Simulation summary

Compound	Space group	Case	Method	Remark	Result	measured
rock-salt SnAs	Fm-3m	neutral Sn vacancy, 32-atom cell	DFT-PBEsol	-	average DOS within approximately ±0.4 eV of the Fermi level 0.405 states/eV per atom	-
Cu2GaBi	P-6m2	germanium on the bismuth site, 1 in 8	DFT-PBEsol	doubtful	average DOS within approximately ±0.4 eV of the Fermi level 0.296 states/eV per atom	-
MoVS2Se2	P-6m2	-	PBE+D3(BJ)	-	average DOS within approximately ±0.4 eV of the Fermi level 0.384 states/eV per atom; degree of spin polarisation around E_F -26.24 %; largest atomic spin magnetic moment 0.684 μB	-
SrGa2H2	P-3m1	neutral Sr vacancy, 30-atom cell	r2SCAN+D4	-	average DOS within approximately ±0.4 eV of the Fermi level 0.140 states/eV per atom	-
NbWCSi	Pmm2	arsenic on the silicon site, 1 in 8	DFT-PBE	-	average DOS within approximately ±0.4 eV of the Fermi level 0.430 states/eV per atom	-
Be4NiSi	F-43m	-	DFT-r2SCAN	doubtful	average DOS within approximately ±0.4 eV of the Fermi level 0.237 states/eV per atom	-
W2Ta2S3Te4Se	P3m1	-	DFT-r2SCAN	-	average DOS within approximately ±0.4 eV of the Fermi level 0.474 states/eV per atom	-
MnCoNi6	P4/mmm	neutral manganese-on-cobalt antisite defect, 32-atom cell	DFT-r2SCAN	-	average DOS within approximately ±0.4 eV of the Fermi level 0.725 states/eV per atom; degree of spin polarisation around E_F -56.88 %; total magnetic moment per cell 41.68 μB; largest atomic spin magnetic moment 3.615 μB	-
gamma-MgAgSb	-	-	LDA+SOC	-	average DOS within approximately ±0.4 eV of the Fermi level 0.162 states/eV per atom	-
TaMoC2	P-6m2	-	DFT-PBEsol	-	average DOS within approximately ±0.4 eV of the Fermi level 0.510 states/eV per atom	-
SnSiGe2S4Se4	Pm	-	DFT-r2SCAN	-	average DOS within approximately ±0.4 eV of the Fermi level 0.104 states/eV per atom	-
B20 PtAl	P213	lead on the aluminum site, 1 in 16	DFT-PBE	-	average DOS within approximately ±0.4 eV of the Fermi level 0.134 states/eV per atom	-
PdCuIn4	I422	-	DFT-PBE	-	average DOS within approximately ±0.4 eV of the Fermi level 0.410 states/eV per atom	-
Si3CGe2	P3m1	phosphorus on the germanium site (site 2 of 2), 25% P	DFT-r2SCAN	-	average DOS within approximately ±0.4 eV of the Fermi level 0.238 states/eV per atom	-
TaMoS3Te	P3m1	neutral Ta interstitial, 24-atom cell	PBE+D3(BJ)	doubtful	average DOS within approximately ±0.4 eV of the Fermi level 0.273 states/eV per atom	-
NiAg	R-3m	Zn substituting for Ag, 1 in 16	DFT-PBE	doubtful	average DOS within approximately ±0.4 eV of the Fermi level 1.028 states/eV per atom; degree of spin polarisation around E_F -17.78 %; total magnetic moment per cell 2.05 μB	-
MoB2	P63/mmc	-	DFT-PBE	-	average DOS within approximately ±0.4 eV of the Fermi level 0.293 states/eV per atom	-
Sn2GeSi	Pmm2	arsenic on the tin site (next to 2 Ge and 2 Sn), under +0.5% of biaxial strain in the (001) plane ({001} on the underlying tetragonal axes), 12.5% As	optB88-vdW	-	average DOS within approximately ±0.4 eV of the Fermi level 0.174 states/eV per atom	-
MoWCo4	F-43m	-	DFT-PBEsol	-	average DOS within approximately ±0.4 eV of the Fermi level 1.572 states/eV per atom; degree of spin polarisation around E_F -10.90 %; largest atomic spin magnetic moment 0.354 μB	-
YS	Immm	-	DFT-r2SCAN	-	average DOS within approximately ±0.4 eV of the Fermi level 0.407 states/eV per atom	-
ω-WB2	-	neutral vacancy on the boron sublattice (site 2 of 3), 48-atom cell	revTPSS	-	average DOS within approximately ±0.4 eV of the Fermi level 0.278 states/eV per atom	-
Cu	Fm-3m	-	DFT-PBEsol	-	average DOS within approximately ±0.4 eV of the Fermi level 0.326 states/eV per atom; Voigt–Reuss–Hill shear modulus 59.13 GPa; E_VRH 158.5 GPa; elastic stiffness constant C11 206.0 GPa; elastic stiffness constant C12 145.6 GPa; elastic stiffness constant C44 92.49 GPa	shear modulus 48.3 GPa (293 K, isotropic aggregate), Young's modulus 117 GPa (bulk material), C11 168 GPa (fcc, single crystal), C12 121.4 GPa (A1, single crystal, 298 K, adiabatic), C44 75.39 GPa (single crystal, 300 K)
Ti3Pd5	P4/mmm	Li substituting for Pd (next to 5 Pd and 5 Ti), 1 in 20	DFT-PBE	-	average DOS within approximately ±0.4 eV of the Fermi level 0.812 states/eV per atom	-
PtTe2	P-3m1	-	DFT (LDA)	doubtful	average DOS within approximately ±0.4 eV of the Fermi level 0.386 states/eV per atom	-
PtSeTe	P3m1	neutral vacancy on the selenium sublattice, 27-atom cell	DFT-PBEsol	doubtful	average DOS within approximately ±0.4 eV of the Fermi level 0.363 states/eV per atom	-
Be3Cu	C2/m	-	PBE+D3(BJ)	-	average DOS within approximately ±0.4 eV of the Fermi level 0.144 states/eV per atom	-
BaMg2Zn2Si3	P-4m2	hafnium on the barium site, 1 in 4	DFT-r2SCAN	-	average DOS within approximately ±0.4 eV of the Fermi level 0.222 states/eV per atom	-
Hf4NbN5	R-3m	tantalum on the hafnium site (site 1 of 2), 8.33% Ta	DFT (LDA)	-	average DOS within approximately ±0.4 eV of the Fermi level 0.291 states/eV per atom	-
WGeSi	I4mm	-	r2SCAN+SOC	-	average DOS within approximately ±0.4 eV of the Fermi level 0.155 states/eV per atom	-
Nb3CN2	P-6m2	neutral N-on-C antisite, 24-atom cell	AM05	-	average DOS within approximately ±0.4 eV of the Fermi level 0.345 states/eV per atom	-
Bi2Se	P-3m1	molybdenum on the bismuth site (site 2 of 4), 12.5% Mo	PW91	doubtful	average DOS within approximately ±0.4 eV of the Fermi level 0.396 states/eV per atom; total magnetic moment per cell 2.573 μB; largest atomic spin magnetic moment 2.214 μB	-
γ-MoC	-	-	DFT (LDA)	-	average DOS within approximately ±0.4 eV of the Fermi level 0.226 states/eV per atom	-